First-principles data

rhombohedral ordered Cd0.6Zn0.4S (R3m) by hybrid DFT (HSE06) → computed smallest direct gap 2.322 eV
tetragonal Pd2Si2Yb (I4/mmm), same cell size and shape as YbNi2Si2 by DFT-PBEsol → wavenumber of the lowest-lying optical phonon at the Brillouin zone centre (negative if imaginary) 128.3 1/cm
cubic Be2Zn (Fd-3m) by DFT (LDA) (remark: without LO-TO splitting) → maximum zone-center phonon frequency (no LO-TO splitting) 799 1/cm
Mg3La (P63/mmc) by PET-MAD-S 1.6 (machine-learned potential) → volume 27 Å3/atom; vs measured: Mg3La (Fm-3m): volume 26.16 Å³/atom (diffraction)
monoclinic AuBaO2 (C2/m) by hybrid DFT (HSE06) → computed band-gap energy 2.7 eV
rhombohedral Cu3K3P2 (R-3m) by WC → volume 22 Å3/atom; vs measured: volume 23.53 Å³/atom (diffraction)
CdSn2Se2Te (P3m1), +1.5% biaxial strain in the (0001) plane by hybrid DFT (HSE06) → computed smallest direct gap 0.252 eV, energy difference ΔE with respect to the unstrained lattice 2.816 meV atom⁻¹, mean in-plane normal stress in the tension-positive convention 1.054 GPa
cubic Hf3Rh (Fm-3m) by DFT-PBEsol → single-crystal elastic constant C44 55.48 GPa, intraband plasma frequency ωp (isotropic average) 5.631 eV, orientation-averaged ρλ product 7.056 10⁻¹⁶ Ω m², isotropic Poisson ratio (VRH) 0.366, longitudinal acoustic velocity (polycrystalline average) 3.728 km/s, polycrystalline transverse sound velocity 1.715 km/s
tetragonal NiRuSc2 (P4/mmm), under 20 GPa by DFT (r2SCAN) → a 3.081 Å, lattice constant c 5.971 Å, density 7.314 g/cm3, average nearest-neighbour interatomic distance 2.638 Å, minimum first-shell distance around Ni 2.634 Å, d_max from Ni to its first coordination shell 2.634 Å
hexagonal PbSc2 (P6_3/mmc) by DFT (r2SCAN) → electronic DOS in a window of about ±0.4 eV centered on the Fermi energy 1.261 states/eV per atom
monoclinic LaO4Y (Cm) by hybrid DFT (HSE06) → computed smallest direct gap 5.758 eV
Au2RuBr6 (R-3), on the lattice of Ag2RuBr6 by r²SCAN+rVV10 → average nearest-neighbour interatomic distance 2.557 Å, average Au-site bond length (6 nearest neighbors) 2.792 Å